Computed values

## Sr12Al14O33 (I-4)
r2SCAN results
effective mass of electrons: 0.53 m_e

## C3Hf5In2 (R-3m)
r2SCAN results
spectral reflectance R(λ) at 450 nm: 46 %
spectral reflectance R(λ) at 550 nm: 48 %
spectral reflectance R(λ) at 633 nm: 49 %
spectral reflectance R(λ) at 650 nm: 49 %

## O8P2SnSrZn (P-1)
r2SCAN results
modulus of elasticity in shear: 25.5 GPa
modulus of elasticity in tension: 63.9 GPa
Poisson ratio: 0.25
density: 4.11 g cm⁻³
bulk modulus: 38.1 GPa
universal anisotropy factor AU: 1.2

## CrSSe (P-6m2)
r²SCAN+rVV10 shifted to the HSE06 gap results
ordinary refractive index at 589 nm: 4.31
index of refraction along c at a wavelength of 589 nm: 3.67

## PbErInCl6 (P-31c)
r²SCAN+rVV10 results
mean atomic volume: 32 Å³ per atom

## C10H15Br2N3Zn (P-1)
r²SCAN+rVV10 results
bandgap pressure coefficient αP: -134 meV/GPa
theoretical volume deformation potential of the band gap aV: 1.40 eV
theoretical aV (lowest direct gap): 1.41 eV
bulk modulus: 10.5 GPa

## CuNiPtSc (Pmmm)
r2SCAN results
N(EF) with SOC: 0.21 per eV per atom
cohesive energy including spin-orbit coupling: 5.05 eV atom⁻¹

## Br3CsInLi (P21/m)
HSE06 results
theoretical energy gap: 3.7 eV

## AgAl5Te8 (F-43m)
r2SCAN results
r2SCAN gap without SOC: 0.41 eV

## In2NSr4 (I41/amd)
r2SCAN results
remark: metallic, and in good metals electrons carry most of the heat
Pugh's ratio B/G: 1.45
longitudinal sound velocity: 3.89 km s⁻¹
transverse acoustic velocity: 2.33 km s⁻¹
average sound velocity: 2.58 km s⁻¹
T_Debye: 247 K
minimum lattice thermal conductivity: 0.49 W m⁻¹ K⁻¹

## Ag2Al2Y (I4/mmm)
r2SCAN results
average Bader charge of Y: 1.69 e
average Bader charge of Ag: -1.38 e
average Bader charge of Al: 0.53 e

## Cu3MnPt12 (P4/mmm)
r2SCAN results
manganese 3d density of states at the Fermi energy per eV per manganese atom: 0.24
platinum 5d density of states at the Fermi energy per eV per platinum atom: 0.80
copper 3d density of states at the Fermi energy per eV per copper atom: 0.27

## Hf5Ti5Ge6 (Amm2)
r2SCAN results
hafnium 5d density of states at the Fermi energy per eV per hafnium atom: 0.44
titanium 3d density of states at the Fermi energy per eV per titanium atom: 0.88
germanium 4s density of states at the Fermi energy per eV per germanium atom: 0.004
germanium 4p density of states at the Fermi energy per eV per germanium atom: 0.058

## HfZrO4 (P-4m2)
r²SCAN shifted to the HSE06 gap results
n∞: 2.13
optical permittivity ε_opt: 4.54
refractive index at 589 nm: 2.17
birefringence in the long-wavelength limit: 0.094
589 nm birefringence: 0.101
Vd: 45

## Mg2ZrAl (P4/mmm)
r2SCAN results
average Bader charge of Zr: -0.18 e
average Bader charge of Al: -2.10 e

## Mg3N6NbZr2 (C2/m)
r2SCAN results
interband ε2 at 0.5 eV: 3.7
interband ε2 at 0.75 eV: 1.5
interband ε2 at 1 eV: 2.0
interband ε2 at 1.25 eV: 0.80
interband ε2 at 1.5 eV: 0.51
interband ε2 at 2 eV: 0.31

## Ga12Mg3Zn (P4/mmm)
r2SCAN results
mean atomic volume: 18 Å³ per atom

## triiron silicide (P63/mmc)
r2SCAN results
modulus of elasticity in shear: 59.8 GPa
modulus of elasticity in tension: 160 GPa
Poisson ratio: 0.34
density: 7.09 g cm⁻³
bulk modulus: 168 GPa
universal anisotropy factor AU: 1.1
measured: Fe3Si (Fm-3m): shear modulus = 88 GPa (experimental value quoted from Rausch and Kayser), Young's modulus = 203.07 GPa, density = 7.191 g/cm³ (single crystal, 293 K)

## SrCuScTeSe2 (Cmcm)
r²SCAN+rVV10 results
me* (DOS): 1.1 m_e
NC (300 K): 2.9e+19 per cm³
splitting between the lowest and second-lowest conduction bands: 0.10 eV
valence-band hole effective mass: 0.44 m_e
hole density-of-states effective mass: 0.81 m_e
effective density of states in the valence band at 300 K: 1.8e+19 per cm³

## Ca5Zn2Sn5 (Immm)
r2SCAN results
lightness in the CIE L*a*b* color space: 78
a*: 1
CIELAB yellow-blue coordinate b*: -3
chroma C*: 3

## potassium yttrium tungstate (C2/c)
r2SCAN results
n(K 3p) per atom summed over filled states: 6.0
DOS-weighted average of E − E_VBM over occupied K 3p states: -10.93 eV
n(Y 4d) per atom summed over filled states: 1.1
DOS-weighted average of E − E_VBM over occupied Y 4d states: -2.60 eV
n(W 5d) per atom summed over filled states: 3.1
DOS-weighted average of E − E_VBM over occupied W 5d states: -3.76 eV

## InNb3Ta2 (P4/mmm)
r2SCAN results
average Bader charge of Ta: -0.07 e
average Bader charge of Nb: 0.24 e
average Bader charge of In: -0.60 e

## Cu2Li2PuS4 (C2/m)
r²SCAN shifted to the HSE06 gap results
theoretical absorption onset relative to the band gap: 0.28 eV
lowest photon energy with direct absorption coefficient α_dir ≥ 10 μm⁻¹: 1.40 eV
direct optical absorption coefficient α at λ = 589 nm: 20 per μm
ideal solar cell efficiency η (thickness L = 0.5 μm, direct absorption): 22.9 %

## IrLa2P2Pd (P-6m2)
r2SCAN results
bulk modulus: 120 GPa

## Ga4In2Mg3 (C2/c)
r2SCAN results
nearest-neighbour spacing d(Ga–Ga): 2.71 angstrom
minimum magnesium–gallium bond distance d_min: 2.85 angstrom
minimum indium–gallium bond distance d_min: 3.04 angstrom

## F5InMn (Immm)
r²SCAN+U results
net magnetization: 0.0 μB/atom

## Ba2Ga7Ni (P-4m2)
r2SCAN results
Fermi-level density of states: 0.50 per eV per atom

## Ce (Cmcm)
r2SCAN results
(ρλ)_max (worst transport axis): 11.1 ×10⁻¹⁶ Ω m²
current spin polarisation P: 2 %

## AgPtSbO6 (P-31c)
r2SCAN results
mean atomic volume: 12 Å³ per atom

## RuSi2Zr6 (P-62m)
r2SCAN results
spectral reflectance R(λ) at 450 nm: 51 %
spectral reflectance R(λ) at 550 nm: 52 %
spectral reflectance R(λ) at 633 nm: 54 %
spectral reflectance R(λ) at 650 nm: 56 %

## BaO8P2Ta (C2/m)
r2SCAN results
size of the Ta NMR quadrupolar coupling CQ: 1458 MHz
highest NQR transition frequency for Ta: 312 MHz
EFG Vzz (P): -3.14 ×10²¹ V/m²
P quadrupolar asymmetry parameter ηQ: 0.55

## Fe4MgO16P4 (P-1)
r²SCAN+U shifted to the HSE06 gap results
theoretical absorption onset relative to the band gap: 1.11 eV
lowest photon energy with direct absorption coefficient α_dir ≥ 10 μm⁻¹: 3.79 eV
direct optical absorption coefficient α at λ = 589 nm: 0.039 per μm
ideal solar cell efficiency η (thickness L = 0.5 μm, direct absorption): 4.5 %